compound & space group & case & experiment & method & remark & result \\
\hline
MgSe$_{2}$O$_{5}$ (magnesium diselenite) & Pbcn & - & - & r²SCAN & - & clamped-ion permittivity ε$_{∞}$ computed with the r2SCAN functional 3.47 \\
rock-salt VN & Fm-3m & - & formation enthalpy = -1.125 eV/atom (298.15 K) & r²SCAN & - & formation energy from the elements -1.2 eV per atom \\
Ag1 Ga1 S4 Zn2 & I$\bar{4}$ & - & - & r²SCAN & - & magnetic moment per atom 0.0 μB per atom \\
Ca2 O8 V3 & C2/m & gap: HSE06, wavelength: 589, thickness: 50 & - & r2SCAN+U with independent particles and HSE06's gap & - & polarization anisotropy of the absorption onset 0.35 eV; absorption coefficient at 589 nm 0.00 per μm; photovoltaic efficiency limit for an absorber thickness of 50 nm 2.8 %; ion-clamped dielectric constant within the independent-particle approximation (IPA) 4.52 \\
monoclinic gallium(III) selenide & - & - & - & r2SCAN+rVV10 & - & lattice thermal conductivity along the most conductive direction at room temperature (BTE, r2SCAN) 6.34 W/m-K \\
La1 Mg1 Si2 & I4$_{1}$/amd & - & - & r2SCAN+rVV10 & - & plasma energy along the a direction 3.44 eV; plasma frequency for light polarized along b 3.44 eV; ħω_p,c 2.08 eV; maximum plasma frequency over all directions 3.44 eV \\
rhombohedral neodymium oxyfluoride & R$\bar{3}$m & - & formation enthalpy = -1202 kJ/mol, or -4.152 eV/atom (powder, 298 K, oxide melt drop solution calorimetry) & rev-vdW-DF2 & - & formation energy from the elements -3.9 eV per atom \\
defect chalcopyrite ZnGa2Se4 & I-4 & - & ZnGa2Se4 (defect stannite, I-42m): bulk modulus = 47 GPa (powder, 300 K, high-pressure X-ray diffraction) & r2SCAN+rVV10 & - & compression modulus 48 GPa \\
Cr1 Ga3 Mg2 & Cmcm & - & - & r²SCAN & - & ρ$_{calc}$ 4.99 g/cc; energy relative to the most stable decomposition products -28 meV atom⁻¹; cohesive energy 2.75 eV per atom; DOS at the Fermi level 0.26 per eV per atom \\
orthorhombic perovskite calcium hafnate & - & - & - & r2SCAN with the gap of HSE06, with independent particles & - & thin-film extinction coefficient (k) at λ = 193 nm 0.10; film refractive index at 193 nm 2.66 \\
C4 Hf1 Ta3 & Pm$\bar{3}$m & - & - & r²SCAN & - & compression modulus 316 GPa \\
Cu1 Nd3 S7 Si1 & P6$_{3}$ & - & - & r2SCAN+rVV10 & 4f moments left out & magnetic moment per atom 0.0 μB per atom \\
LuAG garnet & - & - & band gap = 7.0 eV (garnet) & HSE06 & - & computed band gap E$_{g}$ 6.6 eV \\
Cu2 In2 Mg1 S5 & Cm & - & - & strained cells' stresses (r2SCAN) & - & AMSET input longitudinal modulus 103 GPa \\
NiMnSc2O6 & P21/c & gap: G0W0, wavelength: 413, thickness: 200 & - & r2SCAN+U with independent particles and G0W0's gap & - & polarization anisotropy of the absorption onset 0.04 eV; absorption coefficient at 413 nm 2.90 per μm; photovoltaic efficiency limit for an absorber thickness of 200 nm 4.3 %; ion-clamped dielectric constant within the independent-particle approximation (IPA) 5.72; Abbe number V$_{d}$ 9.0 \\
(114)-oriented Cu4 Sr3 Zn4 surface & Immm & - & - & r²SCAN & - & surface energy σ 0.8 J/m² \\
MgZnSnO4 & P4122 & (103) surface & - & r²SCAN & may be polar & surface energy σ 1.6 J/m² \\
Mg4 Na1 P3 & R$\bar{3}$m & - & - & r2SCAN+rVV10 & - & mean atomic volume 21 Å3/atom \\
Pt6 Sr2 Zn3 & R$\bar{3}$c & - & - & r2SCAN, with independent particles & - & thin-film extinction coefficient (k) at λ = 365 nm 2.62; film refractive index at 365 nm 2.31 \\
Li2 O6 Ti3 & Fdd2 & - & - & r2SCAN+U & - & computed band gap E$_{g}$ 0.3 eV \\
NdOCl & P4/nmm & wavelength: 160, thickness: 2000, diameter: 50, bias: 3, gap: HSE06, bands: semilocal & - & AMSET (on r2SCAN's bands) & - & photodiode electron mobility μ$_{n}$ 26.3 cm² V⁻¹ s⁻¹; μ$_{p}$ in the photodiode 1.9 cm² V⁻¹ s⁻¹ \\
Ba1 Ca1 Sn1 & Pnma & - & - & r²SCAN & - & lattice thermal conductivity along the most conductive direction at room temperature (BTE, r2SCAN) 1.78 W/m-K \\
CaCo2Ge2 & I4/mmm & (105) surface & - & r²SCAN & - & electron work function 3.5 eV \\
MgHg2ZnSe4 & I-4 & temperature: 300 & - & r²SCAN & - & lattice thermal conductivity along the most conductive direction at room temperature (BTE, r2SCAN) 0.80 W/m-K; direction-averaged phonon thermal conductivity of the isotopically pure crystal at room temperature from the Boltzmann transport equation with r2SCAN 0.80 W/m-K; four-phonon contribution to the total scattering rate of heat-carrying phonons at room temperature (BTE, r2SCAN) 35.7 %; κ-weighted median phonon MFP (r2SCAN, BTE, 300 K) 42.3 nm; lattice thermal conductivity along the a axis at room temperature from the Boltzmann transport equation with r2SCAN 0.78 W/m-K; b-axis κ$_{l}$ at room temperature obtained by solving the BTE with the r²SCAN functional 0.78 W/m-K \\
Na1 Sn3 Te4 & Cmmm & - & - & phonons alone in PBEsol, at 300 K & - & electron mean free path λ (300 K) 3.4 nm \\
V3 Zn2 & I4/mmm & - & - & r²SCAN & - & largest local moment 1.65 Bohr magnetons; saturation magnetisation μ_0M_s 0.00 T; magnitude of the spin polarisation P at the Fermi energy 0.00 %; energy of the lowest non-ferromagnetic order relative to the ferromagnetic state -118 meV per magnetic atom \\
CuAl & Pm-3m & - & - & Meep, on r2SCAN & - & WGP extinction ratio at 193 nm 12.6 dB; WGP transmittance at 193 nm 28 % \\
ReGe2 & C2/m & (40-1) surface & - & r²SCAN & - & electron work function 4.7 eV \\
S2 Sn1 Ta1 & P6$_{3}$/mmc & - & - & PBEsol & - & formation energy from the elements -0.9 eV per atom \\
K1 Nb5 Te8 & C2/m & - & - & r2SCAN+rVV10 & - & mean atomic volume 26 Å3/atom \\
Ca1 Cu3 O4 & Pm$\bar{3}$n & - & - & r2SCAN+U & - & formation energy from the elements -1.4 eV per atom \\
Ni3 Si4 & R$\bar{3}$m & - & - & r²SCAN & - & minimum over directions of the r2SCAN phonon-limited resistivity ρ at room temperature 8.71 micro-ohm cm; resistivity anisotropy ρ$_{max}$/ρ$_{min}$ (r2SCAN) 2.82; phonon-limited resistivity at 77 K from the Ziman formula (r2SCAN) 1.57 micro-ohm cm; r2SCAN relative temperature coefficient of the electron-phonon resistivity, d(ln ρ)/dT, at room temperature 0.377 % per K; Drude momentum relaxation time at room temperature calculated with r²SCAN 9.9 fs; ħω_p (r²SCAN) 6.68 eV \\